Calculated properties

La2Pt4AuSb3 in P-4m2
functional: r2SCAN
quadrupole coupling size (Au): 170 MHz
highest NQR line (Au): 85.0 MHz

wurtzite-stannite Ag2HgSnS4
functional: GW (G₀W₀@r2SCAN)
calculated band gap: 1.1 eV
experimental value: band gap = 1.32 eV (wurtzite-stannite)

La2AuZn3Al4 in P-4m2, 197Au Mössbauer spectrum
functional: r2SCAN
quadrupole splitting (Au): -1.70 mm/s
field gradient Vzz (Au): -16.0 ×10²¹ V/m²
field gradient's asymmetry (Au): 0.00

Cu3WTe4 in P-43m
functional: r2SCAN+rVV10
universal anisotropy index: 0.90

CuAuTe in C2/m
functional: r2SCAN+rVV10
quadrupole coupling size (Au): 195 MHz
highest NQR line (Au): 105 MHz

MnAg4Au4 in I4/mmm
functional: r2SCAN + spin-orbit coupling
orbital moments (spins along c, Mn): 0.005 μB
orbital moments (spins along [110], Mn): 0.007 μB

Zn4P6N12Se in I-43m, at 600 K
functional: r2SCAN
frequency below which heat is carried (50%): 60 cm-1
frequency below which heat is carried (90%): 254 cm-1

L12 ErPt3
functional: PBE0
formation energy: -1.2 eV/atom
experimental value: formation enthalpy = -374.4 kJ/mol (powder, direct synthesis calorimetry)